Simulation summary

Calculations on Pd(IO3)2 (No. 61) with rev-vdW-DF2 yield a lattice constant a of 5.771 Å, a lattice constant b of 6.003 Å and a lattice constant c of 15.154 Å. In experiments on it, a = 5.839, b = 6.037, c = 15.071 Å (293 K, diffraction, on the paper's own axes).

Calculations on triclinic CuWO4 with r2SCAN+D3 yield a lattice constant a of 4.683 Å, a lattice constant b of 4.861 Å, a lattice constant c of 5.833 Å, a cell angle α of 87.96 degrees, a cell angle β of 82.77 degrees and a cell angle γ of 87.36 degrees. As measured, it has a = 4.709, b = 5.845, c = 4.884 Å (triclinic cuproscheelite, powder x-ray diffraction, on the paper's own axes).

Calculations on Na2ZnGe2Se6 (No. 140) with MS2 yield a lattice constant a of 7.815 Å and a lattice constant c of 18.767 Å. When it is measured, a = 7.757, c = 18.734 Å (293 K, diffraction).

Calculations on Hf2InC MAX phase with DFT-PBE yield a lattice constant a of 3.327 Å and a lattice constant c of 14.881 Å. Measurements on Hf2InC (P63/mmc) find a = 3.304 Å (powder, X-ray diffraction).

Calculations on hexagonal LaBr3 with optB86b-vdW yield a lattice constant a of 7.926 Å and a lattice constant c of 4.504 Å. In experiments on LaBr3 (P63/m), a = 7.97, c = 4.51 Å (Y(OH)3 type).

Calculations on Cs2AgBiBr6 (No. 225) with RPBE yield a lattice constant a of 11.805 Å. In the lab, it shows a = 11.271 Å (double perovskite).

With PBE+D3, we obtain for calcite-type MnCO3 (remark: D3 may have made this false) a lattice constant a of 4.778 Å and a lattice constant c of 15.530 Å. In experiments on MnCO3 (R-3c), a = 4.777, c = 15.664 Å (rhodochrosite).

Calculations on alpha-V2O5 (Pmmn) with r2SCAN+rVV10 yield a lattice constant a of 3.535 Å, a lattice constant b of 11.564 Å and a lattice constant c of 4.222 Å. In the lab, V2O5 (Pmmn) shows a = 11.52 Å (oP14, on the paper's own axes).